Within GFN1-xTB (tight binding), SnGeC₈ [R3m] is found to have a density of states within about 0.2 eV of the Fermi level of 0.390 states/eV per atom, a shear modulus (Hill average) of 116.3 GPa, a Young's modulus (Hill average) of 306.7 GPa, an elastic constant C11 of 524.1 GPa, an elastic constant C12 of 153.7 GPa and an elastic constant C13 of 162.2 GPa.

Within r²SCAN, TeMoO6 [P4/mmm] (on the lattice of WMoO6) (remark: doubtful) is found to have a density of states within about 0.2 eV of the Fermi level of 0.060 states/eV per atom.

Within AM05, orthorhombic nickel monogermanide [Pnma] is found to have a density of states within about 0.2 eV of the Fermi level of 0.291 states/eV per atom.

An isolated sheet of SnWSe₄ was studied in PW91, where its density of states within about 0.2 eV of the Fermi level equals 0.448 states/eV per atom.

RuTiP [P-62m] (under 2 GPa) was studied in PW91, where its density of states within about 0.2 eV of the Fermi level equals 0.767 states/eV per atom.

TiNbSrBaO₆ [Pmmm] was studied in r²SCAN, where its density of states within about 0.2 eV of the Fermi level equals 0.224 states/eV per atom.

ZrHfSe₄ [R-3m] (-3% isotropic strain within the (0001) plane) was studied in PBEsol, where its density of states within about 0.2 eV of the Fermi level equals 0.451 states/eV per atom, its energy relative to the unstrained cell equals 27.80 meV/atom and its mean in-plane stress, positive in tension equals -6.412 GPa.

Within PBEsol, MoN [P63mc] (remark: doubtful) is found to have a density of states within about 0.2 eV of the Fermi level of 0.711 states/eV per atom and a mean Fermi velocity of 3.770 10⁵ m/s.

Within r²SCAN, BaRu2Bi2 [I4/mmm] is found to have a density of states within about 0.2 eV of the Fermi level of 0.361 states/eV per atom.

Within PBEsol, Ga₂Zr [Fddd] (keeping the ZrSn₂ lattice) is found to have a density of states within about 0.2 eV of the Fermi level of 1.079 states/eV per atom.

Within LDA, Sn₂CoFe [P2₁] is found to have a density of states within about 0.2 eV of the Fermi level of 0.771 states/eV per atom, a spin polarisation near the Fermi level of -55.76 % and a largest spin moment on one atom of 1.396 μB.

Within PBE, SbTaAs2I2 [P3m1] (at 4 GPa) is found to have a density of states within about 0.2 eV of the Fermi level of 0.720 states/eV per atom.

SrCa6Sn [P4/mmm] was studied in PBE (remark: doubtful: the k-mesh, or the interpolation on it, may be too coarse), where its density of states within about 0.2 eV of the Fermi level equals 0.850 states/eV per atom.

γ′-AlCu₃ (-2% isotropic strain within the (001) plane) was studied in LDA, where its density of states within about 0.2 eV of the Fermi level equals 0.293 states/eV per atom.

MoNbTa₂C₄ [Cm] (+2.4% biaxial strain in (001), no Poisson relaxation) was studied in PBE, where its density of states within about 0.2 eV of the Fermi level equals 0.313 states/eV per atom, its energy relative to the unstrained cell equals 27.32 meV/atom and its mean in-plane stress, positive in tension equals 16.40 GPa.

Within WC, AuO2 [Fm-3m] is found to have a density of states within about 0.2 eV of the Fermi level of 0.829 states/eV per atom and a mean Fermi velocity of 3.232 10⁵ m/s.

HfTiCN [R3m] was studied in LDA, where its density of states within about 0.2 eV of the Fermi level equals 0.298 states/eV per atom and its mean Fermi velocity equals 6.702 10⁵ m/s.

Pt₄SiGe [P-6m2] (keeping the Ni₄SiGe lattice) was studied in PBEsol, where its density of states within about 0.2 eV of the Fermi level equals 0.366 states/eV per atom.

CuPtV₂Sc₂ [P4/mmm] was studied in r²SCAN, where its density of states within about 0.2 eV of the Fermi level equals 0.834 states/eV per atom.

Within vdW-DF-C09, Si₅C₄Ge [R3m] (remark: doubtful: the cells may differ in a second way, such as a distortion that only some of them made, so their differences needn't come from the stated change) is found to have a density of states within about 0.2 eV of the Fermi level of 0.178 states/eV per atom.

Within PBEsol, Sn3C2Ge [P3m1] (remark: doubtful: the k-mesh, or the interpolation on it, may be too coarse) is found to have a density of states within about 0.2 eV of the Fermi level of 0.240 states/eV per atom.

Ni2Al5 [I4/mmm] (+2.4% uniaxial strain along [110], other dimensions held) was studied in PBE, where its density of states within about 0.2 eV of the Fermi level equals 0.336 states/eV per atom and its uniaxial stress, positive in tension equals 4.162 GPa.

CaCoOS [Cmcm] was studied in AM05, where its density of states within about 0.2 eV of the Fermi level equals 0.709 states/eV per atom, its spin polarisation near the Fermi level equals -37.49 % and its largest spin moment on one atom equals 2.024 μB. In experiments on CaCoOS (P63mc), the ordered moment is 2.72 μB (for Co, 8 K, neutron powder diffraction).

Within PBEsol, LiInO [P4/mmm] (+4.5% isotropic strain within the (110) plane) is found to have a density of states within about 0.2 eV of the Fermi level of 0.173 states/eV per atom, a mean Fermi velocity of 6.714 10⁵ m/s, an energy relative to the unstrained cell of 21.73 meV/atom and a mean in-plane stress, positive in tension of 5.830 GPa.

HfTaSiGe [Pmm2] was studied in PBEsol, where its density of states within about 0.2 eV of the Fermi level equals 0.473 states/eV per atom.

CuAl₂ [C2/m] (+1% biaxial strain in (001), no Poisson relaxation) was studied in PBE, where its density of states within about 0.2 eV of the Fermi level equals 0.288 states/eV per atom.

Within PBE, Nb₃ZrSi₄ [Pmm2] is found to have a density of states within about 0.2 eV of the Fermi level of 0.490 states/eV per atom.

FeCo2Ni [P4/mmm] (+2% uniaxial strain along [100]) was studied in MS2, where its density of states within about 0.2 eV of the Fermi level equals 0.586 states/eV per atom, its mean Fermi velocity equals 4.311 10⁵ m/s, its spin polarisation near the Fermi level equals -50.10 % and its largest spin moment on one atom equals 2.725 μB.

Pt₂NI [P-4m2] was studied in RPBE, where its density of states within about 0.2 eV of the Fermi level equals 0.455 states/eV per atom and its mean Fermi velocity equals 2.424 10⁵ m/s.

Within PBE, PtAg2 [I4/mmm] is found to have a density of states within about 0.2 eV of the Fermi level of 0.422 states/eV per atom, a mean Fermi velocity of 8.082 10⁵ m/s, a Drude plasma energy (mean over directions) of 7.023 eV, a Drude plasma energy (in the basal plane) of 7.470 eV, a Drude plasma energy (along c) of 6.031 eV and a resistivity times mean free path, ρλ (mean over directions) of 9.174 10⁻¹⁶ Ω m².

Within PBEsol, HgNa₃ [Fm-3m] is found to have a density of states within about 0.2 eV of the Fermi level of 0.413 states/eV per atom and a mean Fermi velocity of 8.039 10⁵ m/s.

Ni₃PtSi₄ [Pm] (+1.5% isotropic strain within the (001) plane) was studied in PBEsol, where its density of states within about 0.2 eV of the Fermi level equals 0.258 states/eV per atom, its energy relative to the unstrained cell equals 5.086 meV/atom and its mean in-plane stress, positive in tension equals 4.339 GPa.